First-principles data

ordered ScP0.25As0.25Sb0.5 in P2/m, #10
functional: vdW-DF-C09
remark: doubtful: it includes the strain energy of another functional's geometry
ΔEf: -1.3 eV per atom

PdPt5S12 in C2/m, #12, +1.6% uniaxial deformation along [100]
functional: r²SCAN+D3(BJ)
remark: doubtful
directionally averaged hole effective mass (harmonic mean): 1.635 m0

Ga4HgInSe8 in P-42m, #111
functional: BLYP
remark: doubtful: it relaxed to a cell whose proportions differ from the given one's by over 8%
mean density of states in a window of roughly ±0.4 eV centred on EF: 0.197 states/eV per atom

V2Se5 in Pmmn
functional: r2SCAN
electron effective mass: 0.93 m0

ordered MnSe0.5Te0.5 in Pmmn, #59
functional: r2SCAN
remark: not the ground state
mass density: 5.739 g/cc
average nearest-neighbor distance ⟨dNN⟩: 2.760 Å
lattice parameter a: 3.990 Å
cell parameter along the b axis: 5.712 Å
c-axis lattice parameter: 8.035 Å
avg. NN distance at the Mn site (6 neighbors): 2.841 Å

PdPtSSe3 in P-1, #2, P-1-ordered, unlike-pair fraction 42%
functional: rev-vdW-DF2
remark: doubtful: it relaxed to a cell whose proportions differ from the given one's by over 8%
ΔEf: -0.3 eV per atom

OSeTi in P31, #144
functional: GLLB-SC
remark: doubtful
directionally averaged hole effective mass (harmonic mean): 1.645 m0

C7H3IN4 in P21, #4, under 1.5 GPa
functional: r²SCAN+D3(BJ)
remark: doubtful
electron effective mass: 4.53 m0

ordered BeSnP1.5As0.5 in C2, #5
functional: PET-OMAD-S (machine-learned potential)
compression modulus: 72 GPa

ordered In0.5Ga0.25Al0.25N in Imm2, #44
functional: r2SCAN
atomic volume: 13 Å^3/atom

monoclinic Cu2S3Si, +5.4% shear deformation between [100] and [010]
functional: PET-OMat-S (machine-learned potential)
E(ε) − E(0): 6.162 meV/atom
shear stress σs: 2.039 GPa

HfRuRhIn in P42/mmc
functional: LDA
calculated electronic band gap: 0.0 eV

CuS2O7 in P-1
functional: LDA+U
remark: doubtful
electron effective mass: 2.39 m0

Cu4Si in I4/m, #87, +1% uniaxial deformation along [110]
functional: r²SCAN+D3(BJ)-ATM
calculated electronic band gap: 0.0 eV

zirconium disulfide in R-3m, #166
functional: rev-vdW-DF2
calculated electronic band gap: 0.7 eV
experiment: ZrS2 (P-3m1): band gap 1.7 eV

ordered Ta0.5Nb0.5Pd2 in Cmmm, #65, +2% biaxial (001) strain at constant perpendicular cell length
functional: r2SCAN
average nearest-neighbor distance ⟨dNN⟩: 2.752 Å
distance from niobium to the closest atom in its first coordination shell: 2.753 Å
distance from Nb to its farthest first-shell neighbor: 2.908 Å

IrNi2Si4V2 in P3m1, #156, -2% uniaxial deformation along [0001]
functional: rMS-RPBEl
total magnetic moment per atom: 0.2 Bohr magnetons per atom

CuRh2Se4 in Fd-3m, -1.5% biaxial strain in the (100) plane
functional: MACE-MPA-0 (machine-learned potential)
atomic volume: 20 Å^3/atom

GdMnRuGe2 in I-4m2, +3% biaxial strain in the (001) plane
functional: PBEsol+DMFT
maximum PM-phase persistent d-shell moment: 2.698 μ_B
largest equal-time local magnetic moment of any d shell: 3.067 μ_B

copper(II) hexafluorozirconate in R-3, #148
functional: mBEEF
spin polarization near the Fermi level: -100 %
maximum local spin moment: 0.812 μ_B

ordered AlSeBr0.25Cl0.25I0.5 in P1, #1
functional: PBEsol+D3(BJ)
remark: doubtful
electron effective mass: 0.44 m0

C6H4Br2O2Te in Pc, #7, same cell size and shape as C6H4Br2O2Se
functional: PBEsol+D3(BJ)
calculated minimum vertical band gap: 2.340 eV

IrSc6SeTe in P-62c, #190
functional: r2SCAN
atomic volume: 21 Å^3/atom

AlB4Fe3 in Pmmm, #47
functional: PET-OMat-S (machine-learned potential)
atomic volume: 8 Å^3/atom

HfO8Ta3 in P2/c, #13
functional: MACE-MPA-0 (machine-learned potential)
ΔEf: -2.8 eV per atom

Hf2InTe4 in P2/m, #10
functional: r2SCAN
Debye temperature from elastic constants: 160.4 K

AgS3SnTl in Cmcm, #63, +1.6% biaxial (001) strain at constant perpendicular cell length
functional: r2SCAN
median photon energy of the optical transitions: 3.629 eV
E(ε) − E(0): 2.512 meV/atom
average in-plane stress (tensile positive): 1.103 GPa

Ga2N5ScY2 in Imm2, #44
functional: r2SCAN
modulus of rigidity (Hill average): 39.20 GPa
Young's modulus E in the Hill approximation: 107.7 GPa
ν_VRH: 0.374
longitudinal wave velocity of the polycrystalline aggregate: 6.291 km s⁻¹
transverse sound velocity vt of the polycrystalline aggregate: 2.825 km s⁻¹

ordered In2.5Al0.5N2P in P3m1, #156, +2% uniaxial deformation along [11-20]
functional: AM05
calculated electronic band gap: 0.0 eV

CdSiO3 in P21/c, +1% uniaxial strain along [010]
functional: HSE06
calculated minimum vertical band gap: 4.462 eV
experiment: unstrained CdSiO3 (P21/c): band gap 5.1 eV (powder, 10 K, synchrotron UV-VUV luminescence excitation edge)

NbPt7 in Fm-3m, #225
functional: RPA@PBEsol
remark: doubtful: it includes the strain energy of another functional's geometry
ΔEf: -0.3 eV per atom

Au2PbSn3Sr3 in P-1, #2, P1-ordered, unlike-pair fraction 0%
functional: PET-OMAD-S (machine-learned potential)
ΔEf: -0.6 eV per atom